First-principles data

compound & space group & system & theory & result & observed \\
\hline
Mg$_5$S$_4$Se & #139 & - & BEEF-vdW & formation energy -1.5 eV per atom & - \\
TaNi$_6$In & #123 & - & rev-vdW-DF2 & calculated band gap 0.0 eV & - \\
BaTa$_2$F$_6$ & #162 & - & hybrid DFT (HSE06) & lattice constant a 4.751 Å; lattice constant c 6.892 Å; density 7.557 g/cm³; mean distance to the nearest neighbour 2.240 Å; mean distance from Ta to its 6 nearest neighbours 2.199 Å & - \\
geikielite (MgTiO3) & R-3 & -3.6% uniaxial strain along [1-100] & DFT-PBEsol & calculated smallest direct gap 3.567 eV & unstrained MgTiO3 (R-3): band gap 3.7 eV (298 K) \\
Zr$_4$FeNi & #97 & - & WC & calculated band gap 0.0 eV & - \\
TiMoSSe$_3$ & #156 & (0001)-plane biaxial strain: -0.8% & r²SCAN+D3(BJ) & volume 20 Å³ per atom & - \\
Ge$_2$BiNbO$_6$ & #146 & - & vdW-DF2 & calculated band gap 2.3 eV & - \\
Hg$_2$SnGeP$_4$ & #82 & - & PBEsol+D3(BJ) & volume 23 Å³ per atom & - \\
BaCaLi$_2$P$_2$ & #164 & - & DFT-PBEsol & mean electron effective mass 0.45 electron masses & - \\
MgZn$_3$Y$_2$Si$_4$ & #69 & - & DFT (LDA) & calculated band gap 0.0 eV & - \\
TiRuO$_3$ & #148 & - & DFT (r2SCAN) & lattice constant a 5.265 Å; lattice constant c 12.98 Å; density 6.297 g/cm³; mean distance to the nearest neighbour 1.991 Å & - \\
Ru$_2$GeAl & #123 & - & DFT-PBEsol & volume 13 Å³ per atom & - \\
LuCoPO & #129 & (001)-plane biaxial strain: +0.75% & hybrid DFT (HSE06) & calculated band gap 0.0 eV & - \\
NaBHfO4 & I-4 & - & DFT (r2SCAN) & hole mass (harmonic mean over directions) 3.220 m_e & - \\
1T-HfSe$_2$ & - & - & HSE06+D3(BJ) & calculated smallest direct gap 2.025 eV & smallest direct gap 2.02 eV (1T, reflectivity) \\
CaHgBr$_2$ & #166 & - & r²SCAN+rVV10 & volume 39 Å³ per atom & - \\